Calculated properties

At the GW (G0W0 from LDA) level, YScGaN3 in No. 156 (fixed YScInN3 cell) shows a calculated VBM–CBM gap of 1.91 eV.

At the DFT-PBEsol level, orthorhombic VPO4 in No. 63 (remark: not the ground state) shows a calculated VBM–CBM gap of 0.00 eV.

According to DFT-PBEsol, RuCo2NiSi8 in No. 12 ((010) plane strained biaxially by +0.5%) has a calculated VBM–CBM gap of 0.00 eV.

According to DFT-HSE06, In4SbAs3 in P-43m has a calculated VBM–CBM gap of 0.40 eV.

At the DFT-PBEsol level, CoNiSi2 in P21 (+3% uniaxial strain along [001]) shows a calculated VBM–CBM gap of 0.00 eV.

According to DFT-HSE06, Zr4N4SO in No. 8 has a calculated VBM–CBM gap of 3.10 eV.

According to r²SCAN+rVV10, 3R-MoSSe in No. 160 has a calculated VBM–CBM gap of 0.75 eV. Measurements on MoSSe (P3m1) find an optical gap of 1.68 eV (film, 1 layer, photoluminescence).

According to DFT-r2SCAN, Sr2ZrTiO6 in No. 123 has a calculated VBM–CBM gap of 2.73 eV.

According to HSE06@PBE, BaLaBiCl8 in No. 5 (+1% uniaxial deformation along [010]) has a calculated VBM–CBM gap of 4.45 eV.

According to DFT-PBEsol, 4H-ZnS (initial symmetry P63mc) has a calculated VBM–CBM gap of 2.12 eV. Experimentally, it has a band gap of 3.85 eV (4H).

According to DFT-PBE, Co3PbC in No. 221 has a calculated VBM–CBM gap of 0.00 eV.

At the DFT-PBE level, Ba2SrTi3O9 in No. 65 shows a calculated VBM–CBM gap of 1.81 eV.